Computed values

HSE06 gives Ac2O7Zr2 (Fd-3m) a calculated energy band gap of 5.79 eV. r²SCAN gives Ga2La2Ru5(0001) surface (R-3m) (remark: on (0001), next to La and Ru) an activation barrier Ea for N2(ads) dissociation calculated with the r2SCAN functional of 0.56 eV and a r²SCAN co-adsorption energy of adjacent N2 fragments of -2.41 eV. PBEsol predicts that La2NS (R-3m) has an enthalpy of formation of -1.83 eV atom⁻¹. r2SCAN+rVV10 predicts that Cu3ScTe3 (Imm2) has a B0 of 57 GPa. r²SCAN predicts that Ge3Sc2Zr (Cmcm) has a mean formation energy of a set of vacancies of 1.89 eV. HSE06 gives BaK2O4 (C2/m) a calculated min. direct gap of 4.06 eV, a calculated electronic band gap Eg with SOC included of 3.97 eV, a calculated density of 3.67 g/cc and a decomposition energy ΔEd (compound minus competing phases) of 21 meV/atom. r²SCAN predicts that BIrNa2 (Immm) has an atomic volume of 19.7 Å³/atom. HSE06+D3 predicts that Cl4I5SbSn3 (P-1) has an enthalpy of formation of -0.70 eV atom⁻¹. r2SCAN+rVV10 predicts that Li10ZnGeSi4Te4Se12 (C2) has a magnetic moment of 0.00 μB per atom. r²SCAN gives orthorhombic AgAlO2 an enthalpy of formation of -2.10 eV atom⁻¹. DD-RSH-CAM with spin-orbit coupling predicts that S5TeW3 (Cm) has a calculated Eg^dir − Eg (DD-RSH-CAM) of 0.34 eV. r2SCAN+rVV10 predicts that B5Ca4N5Ni5Sr (P4/n) has an atomic volume of 11.8 Å³/atom. r2SCAN+rVV10 gives Cd2STe (P3m1) a calculated density of 5.39 g/cc, a decomposition energy ΔEd (compound minus competing phases) of 52 meV/atom and a cohesion energy of 2.66 eV atom⁻¹. HSE06 gives WSeS (Pnnm) a calculated min. direct gap of 1.89 eV and a calculated electronic band gap Eg with SOC included of 1.43 eV. In the lab, WSeS (P3m1) shows an optical gap of 1.84 eV (film, 1 layer, photoluminescence band centre). In the lab, WSeS (alloy, P63/mmc) shows an optical gap of 1.77 eV (1 layer, micro-photoluminescence peak). r2SCAN+rVV10 gives Bi4CsLiNb22 (P4mm) (spin polarisation off) a calculated density of 8.50 g/cc, a cohesion energy of 5.82 eV atom⁻¹ and a total DOS at the Fermi energy of 0.932 per eV per atom. r²SCAN predicts that Ag35Se (P-6m2) has a calculated density of 10.18 g/cc, a decomposition energy ΔEd (compound minus competing phases) of 16 meV/atom, a cohesion energy of 2.85 eV atom⁻¹ and a total DOS at the Fermi energy of 0.26 per eV per atom. a hydrogen-like model (on r2SCAN+rVV10's band mass) predicts that interstitial H (H_i) in Al2AsBeSbTe (P3m1) (remark: a hydrogen-like estimate) has an acceptor CTL w.r.t. VBM of 0.06 eV and a trap depth of the deepest defect level, relative to the nearest band edge of 0.06 eV. r²SCAN gives Hg8Mg7S8Se8Tc (R3m) a magnetic moment of 0.00 μB per atom. r2SCAN+rVV10 predicts that Ag3S4V (Pmn21) has an enthalpy of formation of -0.47 eV atom⁻¹. r²SCAN gives Cr2N5Ti2 (C2/m) a modulus of elasticity in shear of 151 GPa and a Young's modulus of 367 GPa. r2SCAN+rVV10 predicts that Cs2AsSe2 (P21/c) has an atomic volume of 40.4 Å³/atom. a fit to the RPA's screening (on r2SCAN's bands) gives O3SbSr (P21/c) a screening wave vector of 1.34 Å⁻¹. LDA predicts that gamma-CMo has a calculated energy band gap of 0.00 eV. In the lab, CMo (phase not stated) shows a band gap of 0 eV (a metal, no gap). r²SCAN gives the (20-21) surface of Hf2SnN MAX phase (P63/mmc) a surface energy σ of 1.40 J m⁻².